Calculated properties

Q: What does HSE06 hybrid DFT give for TaNb2V3Mn6 (space group Cmmm)?
A: The ΔE_f is 0.5 eV/atom.

Q: What does GGA-PBEsol give for LiLa2AuO2Te2 (space group P-4m2) (+1.5% biaxial strain in the (001) plane)?
A: The strain energy per atom is 3.397 meV/atom and the average in-plane normal stress (+ tensile, − compressive) is 1.704 GPa.

Task: estimate the rVV10 result for RhGaS (space group Pmn21).
Answer: volume 17 Å³/atom

Task: estimate the DD-r2SCANH result for KO (space group P-6m2).
Answer: computed band gap 6.0 eV

Task: estimate the r2SCAN meta-GGA result for Mg2Pb3S5 (space group R-3m) (+2% uniaxial strain along [1-100]).
Answer: minimum optical phonon frequency ω_min at the Γ point (imaginary modes negative) 35.45 cm⁻¹

Task: estimate the r2SCAN meta-GGA result for NiMn (space group R-3m).
Answer: minimum optical phonon frequency ω_min at the Γ point (imaginary modes negative) 86.40 cm⁻¹

Task: estimate the GGA-PBEsol result for Sc3N2 (space group R-3m) (remark: without LO-TO splitting).
Answer: highest phonon wavenumber at q = 0 (without LO–TO splitting) 528 cm⁻¹

Task: estimate the rigid-ion Morse (force field) result for Sr3Al2O6 (space group I4/mmm) (+0.8% biaxial strain in the (001) plane).
Answer: volume 13 Å³/atom

Task: estimate the HISS result for LaFe2Si (space group R-3m) (remark: doubtful).
Answer: elastic tensor component C44 11.90 GPa, ν (Hill average) 0.349, polycrystalline longitudinal sound velocity 4.380 km s⁻¹, aggregate shear-wave velocity V_S 2.108 km s⁻¹ and Debye temperature from elastic constants 258.9 K

Q: What does rVV10 give for AgGeSeS2 (space group C2/m) (+3% biaxial strain in the (001) plane)?
A: The minimum optical phonon frequency ω_min at the Γ point (imaginary modes negative) is 24.76 cm⁻¹.

Task: estimate the r2SCAN meta-GGA result for CdSnO3 (space group Pnma).
Answer: minimum optical phonon frequency ω_min at the Γ point (imaginary modes negative) 60.93 cm⁻¹

Q: What does HLE17 give for Cu2MoBr6 (space group R-3)?
A: The mean density of states in a window of roughly ±0.2 eV centred on E_F is 0.708 states/eV per atom, the spin polarisation in the vicinity of the Fermi level is 95.91 % and the highest spin moment of any atom is 2.429 Bohr magnetons.

Task: estimate the HSE06 hybrid DFT result for Rh2In3 (space group P-3m1) (-1.6% uniaxial strain along [0001]).
Answer: mean density of states in a window of roughly ±0.2 eV centred on E_F 0.533 states/eV per atom, strain energy per atom 3.110 meV/atom and σ (uniaxial, tension positive) -3.076 GPa

Task: estimate the MACE-MPA-0 (machine-learned potential) result for Ga2AlP2As (space group P-3m1) (at 3 GPa).
Answer: minimum optical phonon frequency ω_min at the Γ point (imaginary modes negative) 95.26 cm⁻¹

When unstrained ZnSe (phase not stated) is measured, the static permittivity is 9.1 (single crystal, low frequency, cubic).
Q: What does r2SCAN meta-GGA give for wurtzite ZnSe (space group P63mc) (+0.5% uniaxial strain along [11-20])?
A: The total (electronic + ionic) dielectric constant is 9.

Task: estimate the PET-OMat-S (machine-learned potential) result for CuPt-ordered Ga2AsP (space group R3m).
Answer: volume 22 Å³/atom

Task: estimate the AM05 result for Sr2AuSb (space group P4/mmm) (remark: without LO-TO splitting).
Answer: highest phonon wavenumber at q = 0 (without LO–TO splitting) 149 cm⁻¹

Task: estimate the GGA-PBEsol result for HfPdAuGa (space group F-43m).
Answer: minimum optical phonon frequency ω_min at the Γ point (imaginary modes negative) 83.64 cm⁻¹

Q: What does PET-OMat-S (machine-learned potential) give for Na2HgS2 (space group I4/mmm) (remark: without LO-TO splitting)?
A: The highest phonon wavenumber at q = 0 (without LO–TO splitting) is 357 cm⁻¹.

Q: What does r2SCAN+D3(BJ) give for TiMoS4 (space group R3m) (on the lattice of ZrMoS4) (remark: without LO-TO splitting)?
A: The highest phonon wavenumber at q = 0 (without LO–TO splitting) is 428 cm⁻¹.

Task: estimate the HSE06 hybrid DFT result for Zn4Si (space group Im-3m).
Answer: ΔE_f 0.3 eV/atom

Experimentally, Ag2HgI4 (I-4) has a volume of 36.01 Å³/atom (diffraction).
Task: estimate the BEEF-vdW result for Ag2HgI4 (space group I-42m).
Answer: volume 42 Å³/atom

Q: What does N12 give for LiCdIrH6 (space group F-43m) (remark: without LO-TO splitting)?
A: The highest phonon wavenumber at q = 0 (without LO–TO splitting) is 2126 cm⁻¹.

Q: What does DFT-LDA give for Mg3PBr3 (space group Pm-3m) (remark: without LO-TO splitting)?
A: The highest phonon wavenumber at q = 0 (without LO–TO splitting) is 265 cm⁻¹.

Task: estimate the TASK result for MgS (space group R3m).
Answer: computed E_g^dir 5.934 eV

Task: estimate the HSE06 hybrid DFT result for zinc blende SiGe (space group F-43m) (+1.2% uniaxial strain along [001]).
Answer: computed E_g^dir 2.389 eV, strain energy per atom 1.177 meV/atom and σ (uniaxial, tension positive) 1.480 GPa

Q: What does GGA-PBEsol give for MgNi2In (space group P63/mmc)?
A: The bulk modulus K is 115 GPa.

Task: estimate the HSE06 hybrid DFT result for VWB4 (space group Immm).
Answer: minimum optical phonon frequency ω_min at the Γ point (imaginary modes negative) -95.04 cm⁻¹

Task: estimate the r2SCAN meta-GGA result for NiAu4Cu2 (space group I4/mmm).
Answer: length of lattice vector a 5.615 Å, c-axis lattice parameter 7.005 Å, crystal density 14.64 g cm⁻³ and average nearest-neighbor distance ⟨d_NN⟩ 2.647 Å

Task: estimate the HSE06+D3(BJ) result for AuPSeS (space group P1).
Answer: computed band gap 1.0 eV

Q: What does GGA-PBEsol give for Cd6Te4SSe (space group Cm)?
A: The ΔE_f is -0.4 eV/atom.

Q: What does HSE06 hybrid DFT give for Ba2BiSbO5 (space group P21)?
A: The electron effective mass m* is 0.59 m₀.